Simulation summary

Mo3 S5 Se3 V1 (P3m1) by DFT-PBE → magnetization M 0.07 Bohr magnetons per atom
Bi1 Cl1 Fe1 (Pmn21) by DFT-PBEsol → ρ 7.938 g/cc, mean NN distance 2.462 Å, unit-cell edge length a 3.374 Å, unit-cell parameter b 6.247 Å, c 5.960 Å, mean distance between the chlorine site and the 3 closest atoms 2.350 Å
Al1 Nb1 O6 Pb2 (P4/mmm), uniaxial strain ∥ [110]: +3% by DFT (LDA) → computed E_g 0.81 eV
Nb3P (I-42m) by DFT-PBEsol → density of states within about 0.4 eV of the Fermi energy 0.836 states/eV per atom
ReO3-type WO3, -0.75% biaxial strain parallel to (001) by BLYP → lowest optical phonon frequency at Γ (imaginary shown as negative) -302.7 cm-1
Fe1 Pd1 (R-3m), -3% biaxial strain parallel to (0001) by MACE-MPA-0 (machine-learned potential) → E(ε) − E(0) 30.72 meV per atom, mean in-plane normal stress in the tension-positive convention -12.62 GPa
Hf1 O6 Zr2 (I4/mmm), same cell size and shape as Zr2TiO6 by DFT-r2SCAN → mean NN distance 2.163 Å, mean distance between the hafnium site and the 8 closest atoms 2.158 Å
Ni1 Si1 (Pmmn), uniaxial strain ∥ [010]: -1.2% by DFT-PBEsol → distance from silicon to the furthest atom in its first coordination sphere 2.367 Å, mean transverse strain ε_trans 0.592 %
As1 Ga1 by DFT-PBE → average electron effective mass 0.03 m_e; vs observed: electron mass 0.067 m_e (zinc blende, 0 K)
Al1 B1 N2 (Pmma), external pressure of 3 GPa by HSE06@PBE → computed E_g 3.44 eV
Al1 B6 Sb7 (R3) by SevenNet-l3i5 (machine-learned potential) → incompressibility 75 GPa
Cd2 N4 W1 Zn1 (Pc) by DFT-PBEsol → hole effective mass m_h* harmonically averaged over directions 1.261 m_e
Cd1 Se2 Zn1 (R3m) by PBEsol+D3 → incompressibility 63 GPa
Mo1 Pb1 S2 Se2 (Cm) by DFT-PBE → density of states within about 0.2 eV of the Fermi energy 0.425 states/eV per atom
Al12 Cu1 Ir3 (Pmm2), external pressure of 2.5 GPa by DFT-r2SCAN → distance from copper to the furthest atom in its first coordination sphere 2.852 Å, relative volume variation -1.647 %
Cr3 N4 Zr1 (Cmmm) by revPBE → computed E_g 0.00 eV
Ga3AlP2As2 (P-4m2) by SevenNet-l3i5 (machine-learned potential) → polycrystalline shear modulus in the Voigt-Reuss-Hill approximation 35.32 GPa, E_VRH 90.39 GPa, C11 123.0 GPa, C12 27.25 GPa, C13 53.04 GPa, C33 103.2 GPa
Sr2ZnWO6 (P21/c) by WC → atomic volume 12.5 Å³ per atom; vs observed: volume 12.52 Å³/atom (diffraction)
FeCdIn8 (C222), +1.8% shear strain between [010] and [100] by WC → density of states within about 0.2 eV of the Fermi energy 0.574 states/eV per atom, spin polarization near E_F -32.62 %, maximum site-projected spin moment 2.072 μB, E(ε) − E(0) 0.196 meV per atom, shearing stress (τ) 0.141 GPa
bcc Fe (Im-3m) by SCAN → Debye temperature Θ_D from the average sound velocity 258.7 K; vs observed: Debye temperature 464 K (α, calorimetric, low-temperature limit)
Cr6 In1 Y12 (R-3) by DFT-PBE → unit-cell edge length a 14.15 Å, c 8.639 Å
Ge1 Si3 (P3m1), +2% biaxial strain parallel to (10-10) by Tersoff (force field) → atomic volume 21.2 Å³ per atom
Hf1 O8 Ru1 Ti2 (P2), same cell size and shape as HfZrTi2O8 by DFT-PBEsol (remark: doubtful: the average over energy may be far from the value at the Fermi level itself, and can even change the other way) → spin polarization near E_F -73.27 %
Ge1 La1 O8 Si1 Ta1 (I-4m2), -1.5% biaxial strain parallel to (100) by DFT-PBEsol → atomic volume 12.1 Å³ per atom